Computed values

Sn2GaTaO6 (space group P4/mmm) by GGA-PBE -> computed minimum direct energy gap 1.573 eV
ordered W$_{0.5}$Mo$_{0.5}$S$_2$ (space group #51) by optB88-vdW -> hole eff. mass (directional harmonic avg.) 0.685 m₀
In5AsSb4 (space group R3m) by GGA-PBE -> average volume per atom 35.1 Å3/atom
Pb$_3$Zn$_2$S$_3$Se$_2$ (space group #8) by GGA-PBEsol -> hole eff. mass (directional harmonic avg.) 0.659 m₀
ordered GaTe$_{0.5}$S$_{0.5}$ (space group #69) by HSE06 -> computed minimum direct energy gap 0.308 eV
ordered W$_{0.75}$Mo$_{0.25}$S$_{0.5}$Se$_{1.5}$ (space group #156), -3% uniaxial strain along [1-100], other dimensions held by rev-vdW-DF2 -> E$_{strain}$ 12.01 meV atom⁻¹, uniaxial normal stress (compression negative) -6.549 GPa
HfMoCN (space group P3m1), -1% biaxial strain in the (0001) plane by GGA-PBEsol -> DOS near E$_F$ (about ±0.2 eV) 0.358 states/eV per atom, mean carrier speed at the Fermi energy 3.585 10⁵ m/s, E$_{strain}$ 5.115 meV atom⁻¹, mean in-plane normal stress in the tension-positive convention -7.114 GPa
copper(I) oxide (space group #224), -1.5% biaxial strain in the (001) plane by GGA-PBEsol (remark: without LO-TO splitting) -> highest Γ-point phonon frequency 669 1/cm [experiment: unstrained Cu2O (cuprite, Pn-3m): highest zone-centre phonon = 605 cm⁻¹ (single crystal, infrared reflectance with Kramers-Kronig transformation)]
SnGeSi14 (space group P-42m) by optB88-vdW (remark: doubtful: it includes the strain energy of another functional's geometry) -> formation enthalpy 0.05 eV/atom
V$_3$B$_4$ (space group #71), +0.8% biaxial strain in the (001) plane by MACE-MPA-0 (machine-learned potential) -> average volume per atom 8.7 Å3/atom [experiment: unstrained V3B4 (Immm): volume = 8.52 Å³/atom (diffraction)]
ε-ZrH2 (space group I4/mmm) by LDA -> K$_0$ 147 GPa [experiment: bulk modulus = 125 GPa]
Ge$_2$Cr$_2$O$_5$ (space group #164) by LDA (remark: doubtful: it includes the strain energy of another functional's geometry) -> formation enthalpy -1.61 eV/atom
Ti$_7$CoSi$_8$ (space group #6) by LDA (remark: doubtful: it includes the strain energy of another functional's geometry) -> formation enthalpy -0.74 eV/atom
CdTeMoO$_6$ (space group #113) by PBE+D3(BJ) -> ε(0) 23.3
PdWTe$_4$ (space group #164) by r²SCAN (remark: doubtful: it includes the strain energy of another functional's geometry) -> formation enthalpy -0.02 eV/atom
BaGa$_5$ (space group #191) by r²SCAN -> DOS near E$_F$ (about ±0.2 eV) 0.422 states/eV per atom